| formula | space group | functional | remark | result | experiment |
|---|---|---|---|---|---|
| PbMgSe2 | P3m1 | HSE06@PBE | - | calculated smallest direct gap 1.964 eV | - |
| B1 InN | - | MS2 | without LO-TO splitting | highest zone-center phonon frequency 269 cm⁻¹ | InN (F-43m): highest zone-centre phonon = 457 cm⁻¹ (film, Raman scattering) |